Q: What does r2SCAN+D3(BJ) give for monoclinic C12H8AgN5O3 (C2)?
A: The lattice constant a is 27.13 Å, the lattice constant b is 6.402 Å, the lattice constant c is 3.566 Å, the density is 2.032 g/cm³, the mean distance to the nearest neighbour is 1.193 Å and the β of the conventional cell is 93.69 °.

Q: What does DFT-r2SCAN give for triclinic WV2SiGe5 (P1)?
A: The lattice constant a is 4.767 Å, the lattice constant b is 4.771 Å, the lattice constant c is 6.546 Å, the density is 8.708 g/cm³, the mean distance to the nearest neighbour is 2.547 Å and the shortest distance from V to its first shell of neighbours is 2.538 Å.

Task: estimate the DFT-PBEsol result for rhombohedral MnCo4In3 intermetallic (R-3m) (under biaxial strain of +1% in the (0001) plane).
Answer: lattice constant a 4.298 Å, lattice constant c 20.86 Å, density 9.477 g/cm³, mean distance to the nearest neighbour 2.540 Å, shortest distance from Mn to its first shell of neighbours 2.541 Å and longest distance from Mn to its first shell of neighbours 2.626 Å

Q: What does DFT-r2SCAN give for Au2SnSb (P4/mmm) (-0.8% uniaxial strain along [110])?
A: The lattice constant a is 4.014 Å, the lattice constant c is 5.712 Å, the density is 11.45 g/cm³, the mean distance to the nearest neighbour is 2.825 Å, the shortest distance from Sn to its first shell of neighbours is 2.825 Å and the longest distance from Sn to its first shell of neighbours is 2.856 Å.

Task: estimate the DFT-r2SCAN result for tetragonal Ba2Pt3CuSn4 intermetallic (P-4m2).
Answer: lattice constant a 4.751 Å, lattice constant c 10.68 Å, density 9.638 g/cm³, mean distance to the nearest neighbour 2.875 Å, shortest distance from Ba to its first shell of neighbours 3.533 Å and longest distance from Ba to its first shell of neighbours 4.056 Å

Task: estimate the DFT-r2SCAN result for rhombohedral hafnium indium carbide (Hf2In2C) (R-3m).
Answer: lattice constant a 3.330 Å, lattice constant c 30.35 Å, density 10.23 g/cm³, mean distance to the nearest neighbour 2.481 Å, shortest distance from In to its first shell of neighbours 2.798 Å and longest distance from In to its first shell of neighbours 3.330 Å

Task: estimate the DFT-PBEsol result for orthorhombic IrNiPd4 intermetallic (Amm2) (under biaxial strain of +0.75% in the (001) plane).
Answer: lattice constant a 4.477 Å, lattice constant b 2.719 Å, lattice constant c 13.82 Å, density 13.36 g/cm³, mean distance to the nearest neighbour 2.648 Å and shortest distance from Ir to its first shell of neighbours 2.680 Å

Task: estimate the DFT-PBEsol result for orthorhombic CdSr2AsSb (Cmc21).
Answer: lattice constant a 4.558 Å, lattice constant b 16.86 Å, lattice constant c 7.921 Å, density 5.284 g/cm³ and mean distance to the nearest neighbour 2.905 Å

Q: What does DFT-HSE06 give for YRhH6 (R-3m)?
A: The lattice constant a is 4.410 Å, the lattice constant c is 11.58 Å, the density is 5.054 g/cm³, the mean distance to the nearest neighbour is 1.728 Å, the shortest distance from H to its first shell of neighbours is 1.628 Å and the longest distance from H to its first shell of neighbours is 1.628 Å.

Q: What does r2SCAN+rVV10 give for rhombohedral platinum boride (PtB) (R-3m)?
A: The lattice constant a is 3.067 Å, the lattice constant c is 17.03 Å, the density is 14.79 g/cm³ and the mean distance to the nearest neighbour is 2.071 Å.
Experimentally, PtB (hexagonal, P63/mmc) has a density of 17.25 g/cm³ (theoretical density from lattice).

Q: What does DFT-r2SCAN give for rhombohedral Sc4PtNi2Al intermetallic (R-3m)?
A: The lattice constant a is 4.572 Å, the lattice constant c is 22.81 Å, the density is 6.263 g/cm³, the mean distance to the nearest neighbour is 2.739 Å, the shortest distance from Sc to its first shell of neighbours is 2.684 Å and the longest distance from Sc to its first shell of neighbours is 3.224 Å.

Task: estimate the DFT-PBEsol result for orthorhombic PuPd intermetallic (Pnma) (remark: doubtful).
Answer: lattice constant a 7.119 Å
Experiment gives PuPd (Pnma) a = 7.036, b = 4.55, c = 5.663 Å (diffraction, on the paper's own axes).

Q: What does DFT-r2SCAN give for Ru2Pt7 (P-31m)?
A: The lattice constant a is 4.791 Å, the lattice constant c is 6.740 Å, the density is 19.43 g/cm³ and the mean distance to the nearest neighbour is 2.721 Å.

Task: estimate the DFT-r2SCAN result for Mn2Cr3AlS8 (R-3m).
Answer: lattice constant a 7.147 Å, lattice constant c 17.46 Å, density 3.542 g/cm³ and mean distance to the nearest neighbour 2.394 Å

Task: estimate the r2SCAN+rVV10 result for trigonal FeC6Ge2N6 (P-3) (at 2 GPa) (remark: doubtful: the cells may differ in a second way, such as a distortion that only some of them made, so their differences needn't come from the stated change).
Answer: lattice constant a 6.997 Å, lattice constant c 4.855 Å, density 2.882 g/cm³ and change in volume -12.06 %

Q: What does DFT-HSE06 give for monoclinic SiSe2 (P21/c) (uniaxial strain ∥ [010]: -3%)?
A: The lattice constant a is 7.957 Å, the lattice constant b is 7.763 Å, the lattice constant c is 16.07 Å, the density is 3.810 g/cm³, the mean distance to the nearest neighbour is 2.281 Å and the shortest distance from Se to its first shell of neighbours is 2.275 Å.
In experiments on unstrained SiSe2 (Ibam), the density is 3.65 g/cm³.

Task: estimate the r2SCAN+D3(BJ) result for trigonal Sn4HfS4Se6 (P3m1) (under biaxial strain of +2% in the (0001) plane).
Answer: lattice constant a 3.822 Å, lattice constant c 30.07 Å, density 5.479 g/cm³, mean distance to the nearest neighbour 2.659 Å, shortest distance from Se to its first shell of neighbours 2.693 Å and longest distance from Se to its first shell of neighbours 2.711 Å

Q: What does DFT-HSE06 give for monoclinic lead cadmium tin selenide (Pb6CdSnSe8) (P2/m) (uniaxial strain ∥ [100]: -1%)?
A: The lattice constant a is 7.400 Å, the lattice constant b is 4.319 Å, the lattice constant c is 14.31 Å, the density is 7.758 g/cm³, the mean distance to the nearest neighbour is 2.984 Å and the shortest distance from Se to its first shell of neighbours is 2.899 Å.

Task: estimate the DFT-r2SCAN result for trigonal rubidium cobalt gallium fluoride (RbCoGaF6) (P312).
Answer: lattice constant a 5.276 Å, lattice constant c 6.066 Å, density 3.726 g/cm³ and mean distance to the nearest neighbour 2.017 Å

Q: What does DFT-r2SCAN give for an atomically thin sheet of cadmium bromide (CdBr2)?
A: The lattice constant a is 4.011 Å, the mean distance to the nearest neighbour is 2.797 Å, the height between the outermost atoms is 3.136 Å, the shortest distance from Cd to its first shell of neighbours is 2.797 Å and the longest distance from Cd to its first shell of neighbours is 2.797 Å.

Task: estimate the r2SCAN+rVV10 result for β-SnSe (under biaxial strain of -3% in the (001) plane).
Answer: lattice constant a 4.120 Å, lattice constant b 11.44 Å, lattice constant c 4.314 Å, density 6.459 g/cm³, mean distance to the nearest neighbour 2.689 Å and shortest distance from Se to its first shell of neighbours 2.689 Å
In the lab, unstrained SnSe (orthorhombic, Pnma) shows a density of 6.19 g/cm³.

Task: estimate the r2SCAN+D3(BJ) result for Hf2STe3 (C2/m) (+3% biaxial strain in the (100) plane).
Answer: lattice constant a 17.51 Å, lattice constant b 3.998 Å, lattice constant c 13.78 Å, density 6.804 g/cm³, mean distance to the nearest neighbour 2.712 Å and shortest distance from Hf to its first shell of neighbours 2.537 Å

Task: estimate the DFT-r2SCAN result for rhombohedral Ti2W3Si2C7 (R3m).
Answer: lattice constant a 3.198 Å, lattice constant c 57.99 Å, density 7.636 g/cm³, mean distance to the nearest neighbour 1.967 Å, shortest distance from W to its first shell of neighbours 1.983 Å and longest distance from W to its first shell of neighbours 2.088 Å

Q: What does DFT-r2SCAN give for orthorhombic cobalt nickel silicide (CoNiSi4) (Pmmn)?
A: The lattice constant a is 3.763 Å, the lattice constant b is 5.344 Å, the lattice constant c is 7.536 Å, the density is 5.039 g/cm³, the mean distance to the nearest neighbour is 2.290 Å and the shortest distance from Co to its first shell of neighbours is 2.276 Å.

Task: estimate the DFT-r2SCAN result for monoclinic AgAlMo8Nb4Ti2 (C2/m) (uniaxial strain ∥ [100]: -1.6%).
Answer: lattice constant a 14.70 Å, lattice constant b 4.527 Å, lattice constant c 7.855 Å, density 8.821 g/cm³, mean distance to the nearest neighbour 2.692 Å and shortest distance from Al to its first shell of neighbours 2.708 Å

Q: What does DFT-r2SCAN give for orthorhombic strontium iron oxide (Sr2Fe2O5) (Pbcm) (uniaxial strain ∥ [010]: -0.8%)?
A: The lattice constant a is 5.429 Å, the lattice constant b is 11.08 Å, the lattice constant c is 16.08 Å, the density is 5.038 g/cm³, the mean distance to the nearest neighbour is 2.024 Å and the shortest distance from O to its first shell of neighbours is 1.869 Å.
Experimentally, Sr2Fe2O5 (Pbcm) has a = 5.523 Å (single crystal, 100 K, single-crystal synchrotron X-ray diffraction, on the paper's own axes).

Q: What does DFT-PBE give for NbCr2Rh3 (Pmma)?
A: The lattice constant a is 13.27 Å, the lattice constant b is 2.759 Å and the lattice constant c is 4.704 Å.

Q: What does DFT-r2SCAN give for ZrTiTa2N4 (Pmm2) (+1% biaxial strain in the (001) plane)?
A: The lattice constant a is 3.036 Å, the lattice constant b is 5.516 Å, the lattice constant c is 5.202 Å, the density is 10.62 g/cm³, the mean distance to the nearest neighbour is 2.192 Å and the shortest distance from Ti to its first shell of neighbours is 2.212 Å.

Q: What does DFT-r2SCAN give for Cu2ZnGeS4 (Ama2)?
A: The lattice constant a is 7.511 Å, the lattice constant b is 7.505 Å, the lattice constant c is 10.52 Å, the density is 4.405 g/cm³ and the mean distance to the nearest neighbour is 2.264 Å.
In experiments on Cu2ZnGeS4 (orthorhombic, Pmn21), the density is 4.35 g/cm³.

Q: What does DFT-r2SCAN give for triclinic RbKSe2O8F2 (P1) (under biaxial strain of -3% in the (010) plane)?
A: The lattice constant a is 5.355 Å, the lattice constant b is 6.044 Å, the lattice constant c is 7.389 Å, the density is 3.356 g/cm³, the mean distance to the nearest neighbour is 1.730 Å and the shortest distance from Rb to its first shell of neighbours is 2.740 Å.

Q: What does DFT-r2SCAN give for monoclinic palladium platinum germanide (Pd3Pt3Ge8) (P2/m)?
A: The lattice constant a is 6.910 Å, the lattice constant b is 3.947 Å, the lattice constant c is 9.293 Å, the density is 10.05 g/cm³, the mean distance to the nearest neighbour is 2.546 Å and the β of the conventional cell is 104.4 °.

Q: What does DFT-HSE06 give for MgSiO3 post-perovskite (Cmcm) (uniaxial strain ∥ [100]: +1.2%)?
A: The lattice constant a is 2.711 Å, the lattice constant b is 9.075 Å, the lattice constant c is 6.629 Å, the density is 4.088 g/cm³, the mean distance to the nearest neighbour is 1.843 Å and the shortest distance from Si to its first shell of neighbours is 1.782 Å.
When unstrained MgSiO3 (phase not stated) is measured, the density is 3.19 g/cm³ (monoclinic).